First-principles data

At the PBEsol level, MgKCsSe2 in P-4m2 (remark: without LO-TO splitting) shows a highest phonon wavenumber at q = 0 (without LO–TO splitting) of 250 1/cm. At the r2SCAN level, AgIn in P-6m2 (+2.25% uniaxial strain along [11-20]) (remark: without LO-TO splitting) shows a highest phonon wavenumber at q = 0 (without LO–TO splitting) of 148 1/cm. At the PET-OMat-S (machine-learned potential) level, cubic TaN (remark: without LO-TO splitting) shows a highest phonon wavenumber at q = 0 (without LO–TO splitting) of 392 1/cm. According to MACE-MPA-0 (machine-learned potential), GaCuLa2 in P4/mmm (remark: without LO-TO splitting) has a highest phonon wavenumber at q = 0 (without LO–TO splitting) of 119 1/cm. At the PBE level, TaGe in F-43m (remark: without LO-TO splitting) shows a highest phonon wavenumber at q = 0 (without LO–TO splitting) of 234 1/cm. According to rev-vdW-DF2, TaP in I41md (remark: without LO-TO splitting) has a highest phonon wavenumber at q = 0 (without LO–TO splitting) of 407 1/cm. As measured, it has a highest zone-centre phonon of 410.9 cm⁻¹ (non-centrosymmetric body-centred tetragonal (NbAs type), single crystal, 300 K, polarized micro-Raman). At the PBEsol level, InSc3N4 in C2/m (remark: without LO-TO splitting) shows a highest phonon wavenumber at q = 0 (without LO–TO splitting) of 607 1/cm. According to PBE, LiMgPt4 in P-6 (remark: without LO-TO splitting) has a highest phonon wavenumber at q = 0 (without LO–TO splitting) of 428 1/cm.